V2Hf3N5 (#166) was studied in MACE-MPA-0 (machine-learned potential), where its bulk modulus equals 241 GPa. Experimentally, MgS (Fm-3m) has a bulk modulus of 78.9 GPa. Within MACE-MPA-0 (machine-learned potential), rock-salt MgS (#225) is found to have a bulk modulus of 75 GPa. SnRh4As (#166) was studied in PET-OMat-S (machine-learned potential), where its bulk modulus equals 165 GPa. Fe7PtPd6 (P4/mmm) was studied in EAM (force field), where its bulk modulus equals 179 GPa. Measurements on InSe (phase not stated) find a bulk modulus of 24 GPa. InSe (#140) was studied in GGA-PBEsol, where its bulk modulus equals 29 GPa. MoSi3C4 (#156) was studied in MACE-MPA-0 (machine-learned potential), where its bulk modulus equals 187 GPa. Ag2Cu2SeTe (P4mm) was studied in PET-OMAD-S (machine-learned potential), where its bulk modulus equals 74 GPa. Al4As3Bi (#156) was studied in GGA-PBEsol, where its bulk modulus equals 62 GPa. In the lab, Si (Fd-3m) at ambient pressure shows a bulk modulus of 99 GPa (experimental reference value). Within GGA-PBE, Si (at 8 GPa) is found to have a bulk modulus of 121 GPa. Experimentally, Al (Fm-3m) has a bulk modulus of 70 GPa (typical value). Within EAM (force field), hcp Al is found to have a bulk modulus of 72 GPa. Within GGA-PBEsol, NaCl-type MgTe is found to have a bulk modulus of 50 GPa. In the lab, LiOH (P4/nmm) shows a bulk modulus of 11.4 GPa (neutron powder diffraction). Within PBE+D3(BJ), LiOH (R3m) is found to have a bulk modulus of 52 GPa.